Calculated properties

Task: estimate the r2SCAN+D4 result for YCuTe2 (space group P2_1/m).
Answer: E_form -1.0 eV/atom

Q: What does r²SCAN give for CaCd4As3 (space group R-3m)?
A: The volume is 24 Å³ per atom.

Task: estimate the r2SCAN+rVV10 result for NaHf2S4 (space group P2/m).
Answer: magnetization M 0.0 μB/atom

Task: estimate the HSE06 result for Li2Ge3ON4 (space group Pca2_1).
Answer: theoretical electronic band gap 4.5 eV

Q: What does r²SCAN give for Sm2Au2Cd (space group P4/mbm) (remark: 4f moments left out)?
A: The magnetization M is 0.0 μB/atom.

Q: What does r²SCAN give for Fe2CoRh (space group Fm-3m)?
A: The E_form is -0.2 eV/atom.

Q: What does r²SCAN give for Ag2GeS3 (space group Cmc2_1)?
A: The volume is 22 Å³ per atom.
Measurements on it find a volume of 22.06 Å³/atom (diffraction).

Task: estimate the PBEsol result for CeP5 (space group P2_1/m).
Answer: f-electron excitation energy to the unoccupied bands in the Hubbard-I approximation 2.4 eV